First-principles data

Within r²SCAN, NbTi2W3N6 in P3m1 (remark: doubtful) is found to have an average Nb-site bond length (6 nearest neighbors) of 2.235 Å. A sheet of PbO (+0.5% biaxial strain in its plane) was studied in GGA-PBE, where its CBM depth below vacuum equals 1.70 eV. Bi2MnFeO6 in R3 was studied in GGA-PBE, where its a equals 5.575 Å, its lattice parameter c equals 13.72 Å, its density ρ equals 8.428 g cm⁻³ and its average nearest-neighbor distance ⟨dNN⟩ equals 2.044 Å. Within GGA-PBE, GeSiN2O in Cm, No. 8 (-1.6% biaxial strain in the (100) plane) is found to have a volume per atom of 12.9 Å³ per atom. ZrTi2VSi4 in Pmmm, No. 47 was studied in GGA-PBE, where its volume per atom equals 15.1 Å³ per atom. Within GGA-PBE, a sheet of SnSSe (remark: doubtful) is found to have an ionization energy of 6.40 eV. W2Re2SSe7 in Pm, No. 6 (+2.4% uniaxial strain along [100]) was studied in rVV10, where its volume per atom equals 21.2 Å³ per atom. Sr2LaRuO6 in R-3, No. 148 (+3% biaxial strain in the (11-20) plane) was studied in GGA-PBE, where its magnetic moment per atom equals 0.30 μB/atom. Measurements on Mg0.5Zn0.5O (alloy) find a band gap of 4.5 eV (film, metastable solid solution). Within PW91, MgZnO2 in Pmn21 is found to have a computed bandgap energy of 1.67 eV. Experiment gives Li3AsO4 (Pmn21) a formation enthalpy of -1702 kJ/mol (298 K, Barin's thermochemical tables). γ-Li3AsO4 was studied in GGA-PBE, where its formation enthalpy equals -1.94 eV per atom. NiTi2 in Fm-3m, No. 225 was studied in GGA-PBE (remark: without LO-TO splitting), where its ω_max(Γ) equals 248 cm⁻¹. Within PET-OMat-S (machine-learned potential), CeLaFe2Ge2 in P4mm (remark: without LO-TO splitting) is found to have an ω_max(Γ) of 260 cm⁻¹. Within r²SCAN, Fe13Co3 in P4/mmm, No. 123 (+3% biaxial strain in the (001) plane) is found to have a density of electronic states g(E) within roughly 0.4 eV on either side of the Fermi level of 0.532 states/eV per atom, a spin polarization P close to the Fermi level of -50.88 %, a maximum local spin moment of 2.807 Bohr magnetons, an E(ε) − E(0) of 14.54 meV atom⁻¹ and a mean in-plane stress (negative in compression) of 7.009 GPa. RuCoNiSi6 in P3m1, No. 156 was studied in vdW-DF (remark: doubtful: it includes the strain energy of another functional's geometry), where its formation enthalpy equals -0.13 eV per atom. LaIBr in P6_3mc, No. 186 was studied in PBE+D3(BJ), where its density ρ equals 5.330 g cm⁻³ and its average nearest-neighbor distance ⟨dNN⟩ equals 3.107 Å. Within GGA-PBEsol, TaVC2 in P4/mmm (remark: doubtful) is found to have a density ρ of 10.63 g cm⁻³.